Calculated properties

Formula	Space group	System	Theory	Result	observed
monoclinic nickel diphosphide	-	-	revTPSS	theoretical VBM–CBM gap 0.31 eV	band gap = 0.5 eV (monoclinic, polycrystal, thermal gap, extrapolated to 0 K, resistivity versus temperature)
In4N2PAs	Pm	-	SG4	density of states N(E) averaged over approximately E_F ± 0.2 eV 0.162 states/eV per atom	-
HfRh2Ga	I4/mmm	-	DFT-PBEsol	elastic stiffness c13 178.7 GPa; elastic stiffness c33 279.9 GPa; elastic stiffness c44 94.25 GPa; polarization-averaged intraband plasma energy 4.912 eV; intraband plasma energy for polarisation parallel to the c axis 8.064 eV; ρ_0λ averaged over transport directions 15.36 10⁻¹⁶ Ω m²	-
Rb3YBr6	R-3	on the lattice of Rb3ScBr6	DFT-r2SCAN	static dielectric constant κ 6.0	-
Lu2Sn	P6_3/mmc, no. 194	-	SG4	density of states N(E) averaged over approximately E_F ± 0.2 eV 1.230 states/eV per atom	-
anti-CdI2-type dititanium oxide	-	-	PBEsol+U	mean atomic volume 12.4 A^3/atom	-
In4Se3 (tetraindium triselenide)	R-3m, no. 166	-	r²SCAN+SOC	formation energy per atom -0.49 eV per atom	-
LiBiS2	R-3m, no. 166	biaxial ε_∥ = -1.5%, (0001) plane	TASK	theoretical VBM–CBM gap 2.53 eV	-
CrSi2 (chromium disilicide)	Fddd, no. 70	-	GAM	elastic-constant Debye temperature T_D 912.2 K	CrSi2 (P6222): Debye temperature = 793 K (single crystal, from elastic constants, from the single-crystal elastic constants of Nakamura)
Hg3Al3S3I2Br	P31m, no. 157	-	DFT-PBEsol	harmonic mean of the directional hole effective masses 0.584 m_0; VRH shear modulus G 9.89 GPa; isotropic Young's modulus in the Voigt–Reuss–Hill (VRH) scheme 25.20 GPa; max. Γ phonon freq. (computed cell) 471.7 cm-1; HgAlSBr–HgAlSI mixing energy (P3m1 endmembers as reference) -5.142 meV atom⁻¹; Poisson's ratio (Voigt–Reuss–Hill average) 0.275	-
Pb5S2Se2Te	R3m, no. 160	-	MACE-MPA-0 (machine-learned potential)	formation energy per atom -0.52 eV per atom	-
MgZnSn2As4	I-4	-	DFT-PBEsol	lowest zone-centre optic mode frequency (negative when imaginary) 56.27 cm-1; isotropic average of the lattice thermal conductivity tensor at 300 K 9.193 W/m-K; lattice thermal conductivity perpendicular to the c axis at 300 K 8.986 W/m-K; average κ_L at 300 K (isotopically pure) 9.367 W/m-K	-